According to PBEsol, HfWN2O2 (space group #7) (remark: doubtful) has a one-third of the trace of the high-frequency dielectric tensor of 10.46 and a n_avg (long-wavelength limit, mean over directions) of 3.235.

At the PBEsol level, ordered Cs0.5Rb0.5Cl (space group #123) shows a one-third of the trace of the high-frequency dielectric tensor of 2.447, a n_avg (long-wavelength limit, mean over directions) of 1.564 and a Δn (n_e − n_o) of 0.000.

At the PBEsol level, Mg2Zn4S3Te3 (space group #8) (remark: doubtful) shows a one-third of the trace of the high-frequency dielectric tensor of 6.670 and a n_avg (long-wavelength limit, mean over directions) of 2.583.

At the PBE level, Cs2Al2SO3 (space group #166) shows a one-third of the trace of the high-frequency dielectric tensor of 3.376, a n_avg (long-wavelength limit, mean over directions) of 1.837 and a Δn (n_e − n_o) of 0.053.

At the PBEsol level, NaLiMg2F6 (space group #38) shows a one-third of the trace of the high-frequency dielectric tensor of 2.011 and a n_avg (long-wavelength limit, mean over directions) of 1.418.

According to PBE, ZnAlGaSe4 (space group I-4) has a one-third of the trace of the high-frequency dielectric tensor of 6.931 and a n_avg (long-wavelength limit, mean over directions) of 2.633.

At the PBEsol level, Hf2SnGeO8 (space group #71) shows a one-third of the trace of the high-frequency dielectric tensor of 4.608 and a n_avg (long-wavelength limit, mean over directions) of 2.147.

At the PBEsol level, TiSiO4 (space group #65) (remark: doubtful) shows a one-third of the trace of the high-frequency dielectric tensor of 5.739 and a n_avg (long-wavelength limit, mean over directions) of 2.396.

According to PBEsol, normal spinel MgGa2O4 has a one-third of the trace of the high-frequency dielectric tensor of 3.678, a n_avg (long-wavelength limit, mean over directions) of 1.918 and a Δn (n_e − n_o) of 0.000. When it is measured, the refractive index is 2 (spinel, single crystal, at 300 nm, ellipsometry).

At the PBEsol level, wolframite-type ScTaO4 (space group #13) shows a one-third of the trace of the high-frequency dielectric tensor of 5.145 and a n_avg (long-wavelength limit, mean over directions) of 2.268.

At the PBEsol level, NaBiTi2O6 (space group #146) shows a one-third of the trace of the high-frequency dielectric tensor of 6.741, a n_avg (long-wavelength limit, mean over directions) of 2.596 and a Δn (n_e − n_o) of -0.210. When Na0.5Bi0.5TiO3 (alloy, R3c) is measured, the refractive index is 2.346 (film, at 2066 nm, ellipsometry).

At the PBE level, AlIn2Ga3N6 (space group #12) (remark: doubtful) shows a one-third of the trace of the high-frequency dielectric tensor of 8.774 and a n_avg (long-wavelength limit, mean over directions) of 2.962.

According to PBEsol, Ba4TeSe3 (space group Pm-3m) has a one-third of the trace of the high-frequency dielectric tensor of 5.718, a n_avg (long-wavelength limit, mean over directions) of 2.391 and a Δn (n_e − n_o) of 0.000.

At the PBEsol level, SrPb2F6 (space group #164) shows a one-third of the trace of the high-frequency dielectric tensor of 3.025, a n_avg (long-wavelength limit, mean over directions) of 1.739 and a Δn (n_e − n_o) of -0.020.

According to PBE, CsRbMg2Cl6 (space group #187) has a one-third of the trace of the high-frequency dielectric tensor of 2.598.

At the PBEsol level, BPS4 (space group #82) shows a one-third of the trace of the high-frequency dielectric tensor of 6.615, a n_avg (long-wavelength limit, mean over directions) of 2.572 and a Δn (n_e − n_o) of -0.018.